First-principles data

Measurements on CdCN2 (R-3m) find a volume of 13.10 Å³/atom (diffraction).
Task: estimate the PET-OMat-S (machine-learned potential) result for CdCN2 in R-3m.
Answer: volume 13.7 Å³ per atom

As measured, SiCl2 (C2/c) has a volume of 30.35 Å³/atom (293 K, diffraction).
Task: estimate the rVV10 result for silicon(II) chloride in Pnma.
Answer: volume 27.0 Å³ per atom

Task: estimate the PBEsol result for MgZnO2 in P63mc (at 3 GPa).
Answer: volume 11.6 Å³ per atom

Q: What does SevenNet-0 (machine-learned potential) give for Ti2VSi2 in P4/mbm?
A: The volume is 14.6 Å³ per atom.

Task: estimate the r2SCAN+D3(BJ) result for La2CuSi in Fm-3m.
Answer: volume 24.5 Å³ per atom

Q: What does HSE06 give for Na2CaCl4 in C2/m?
A: The volume is 26.5 Å³ per atom.

Task: estimate the HSE12+SOC result for BaCdSe2 in P63/mmc.
Answer: volume 28.7 Å³ per atom

Task: estimate the HISS result for Sr3SbBr3 in Pm-3m.
Answer: volume 37.9 Å³ per atom